DFT results

| formula | space group | system | functional | remark | result | measured |
|---|---|---|---|---|---|---|
| tetragonal Sr$_{2}$Rh$_{4}$B | I4/mmm, tetragonal | - | r2SCAN | - | density 7.25 g/cm³; energy above competing phases 263 meV/atom; cohesive energy 4.66 eV/atom; states at Fermi level 0.87 per eV per atom | - |
| LiMg3Zr4N8 | P-4m2 | - | r2SCAN | - | bulk modulus 185 GPa | - |
| Hg3(BF4)AsTe | P3m1 | - | r2SCAN+rVV10 | - | net moment 0.00 μB per atom | - |
| tetragonal KNi$_{5}$Ge$_{3}$ | P4/mmm, tetragonal | - | r2SCAN | - | net moment 0.00 μB per atom | - |
| MoB6O12 | R-3 | (12-32) surface | r2SCAN+rVV10 | - | semilocal ionisation energy 7.66 eV; semilocal electron affinity 4.78 eV | - |
| orthorhombic GeOF$_{2}$ | Pnma, orthorhombic | - | r2SCAN+rVV10 | - | energy above competing phases 50 meV/atom | - |
| monoclinic NaGaS$_{2}$ | C2, monoclinic | - | r2SCAN+rVV10 | - | density 3.06 g/cm³; cohesive energy 3.71 eV/atom | - |
| hexagonal Ba$_{3}$NTe (21$\bar{3}$0) surface | P6$_{3}$/mmc, hexagonal | - | r2SCAN | - | surface energy 0.13 J/m² | - |
| hexagonal RuAl$_{2}$ | P6$_{2}$22, hexagonal | - | HSE06 | - | calculated band gap 0.69 eV | RuAl2 (Fddd): band gap 0.3 eV (polycrystal, 95% dense, Arrhenius fit of resistivity above 500 K) |
| orthorhombic TaIr$_{2}$ | Pnma, orthorhombic | - | LDA | - | bulk modulus 341 GPa | - |
| trigonal Ni$_{3}$SiTe$_{5}$ | P31m, trigonal | - | LDA | - | shear modulus 23 GPa; Young's modulus 61 GPa | - |
| hexagonal K$_{2}$Se$_{2}$ | P$\bar{6}$2m, hexagonal | - | r2SCAN+rVV10 | - | calculated band gap 1.01 eV | - |
| monoclinic V$_{6}$O$_{13}$ | C2/m, monoclinic | neutral missing O atom, O-rich | r2SCAN | - | defect formation energy 2.90 eV | - |
| Hg4CdS5 | R3m | - | HSE06+D3 | - | volume 24.8 Å³ per atom | - |
| triclinic KTiO$_{2}$(OH)·H$_{2}$O (010) surface | P1, triclinic | - | r2SCAN | may be polar | surface energy 0.42 J/m² | - |
| orthorhombic NdAlB$_{4}$ | Cmmm, orthorhombic | - | r2SCAN | 4f moments left out | net moment 0.00 μB per atom | - |